Computed values

Within PBE+D3(BJ), WMo2ReSe8 (P-6m2) (+2% biaxial strain parallel to (0001)) is found to have a computed bandgap energy of 0.0 eV.

Ti$_{2}$VWSi$_{8}$ (C222, No. 21) (-3% isotropic strain within the (001) plane) was studied in r2SCAN, where its distance from tungsten to the furthest atom in its first coordination sphere equals 2.699 angstrom and its strain along the (001) plane normal equals 1.118 %.

Within HSE06@PBE, SrCa2F6 (P-3m1) (-2.4% biaxial strain in the (0001) plane) is found to have a computed bandgap energy of 9.4 eV.

SrSc$_{2}$ZrO$_{6}$ (R32, No. 155) was studied in rigid-ion Morse (force field), where its lowest zone-center optical phonon frequency (negative if imaginary) equals -236.9 cm^-1.

Within LDA, TiN (Fm$\bar{3}$m, No. 225) (keeping the InN lattice) (remark: doubtful; without LO-TO splitting) is found to have a highest optical phonon frequency at Γ of 208 cm^-1.

Mn2ZnS3 (C2/m) (Immm order) was studied in r2SCAN (remark: not the ground state), where its DOS within ~0.4 eV of E$_{F}$ equals 0.182 states/eV per atom, its spin polarization near E$_{F}$ equals 12.76 % and its largest local spin magnetic moment μ$_{spin}$ equals 4.270 μB.

Within GW (G₀W₀@PBE), ordered Sc$_{0.5}$In$_{0.5}$N (R$\bar{3}$m, No. 166) (+1.6% isotropic strain within the (0001) plane) is found to have a computed bandgap energy of 2.8 eV.

Within CHGNet 0.3.0 (machine-learned potential), Se (P3$_{1}$21, No. 152) (remark: doubtful: it includes the strain energy of another functional's geometry) is found to have a ΔE relative to C2/m of -179.4 meV per atom.

ordered InTe$_{0.25}$Se$_{0.25}$S$_{0.5}$ (P3m1, No. 156) was studied in PET-MAD-S 1.6+D3(BJ) (machine-learned potential), where its bulk modulus B$_{0}$ equals 29 GPa.

L10 NiFe (P4/mmm, No. 123) (+1.5% isotropic strain within the (001) plane) was studied in PET-OMat-S (machine-learned potential), where its average volume per atom equals 11 A^3/atom. When unstrained NiFe (P4/mmm) is measured, the volume is 11.49 Å³/atom (diffraction).

ordered Sn$_{0.3}$Ge$_{0.4}$Si$_{0.3}$ (Cm, No. 8) was studied in PET-MAD-S 1.6 (machine-learned potential), where its enthalpy of formation equals 0.1 eV/atom.

ScAlIn2N4 (P2/m) was studied in PBE (remark: without LO-TO splitting), where its highest optical phonon frequency at Γ equals 616 cm^-1.

zinc-blende SiGe (F-43m) was studied in SevenNet-l3i5 (machine-learned potential), where its average volume per atom equals 22 A^3/atom.

InGa$_{3}$Al$_{2}$P$_{6}$ (R3, No. 146) (uniaxial [1$\bar{1}$00] strain of -0.5%) was studied in PBEsol, where its average volume per atom equals 21 A^3/atom.

SnCdSSe (R3m, No. 160) was studied in r2SCAN, where its average volume per atom equals 24 A^3/atom.

Within LDA, In$_{2}$GaPAs$_{2}$ (Cm, No. 8) is found to have an average volume per atom of 25 A^3/atom.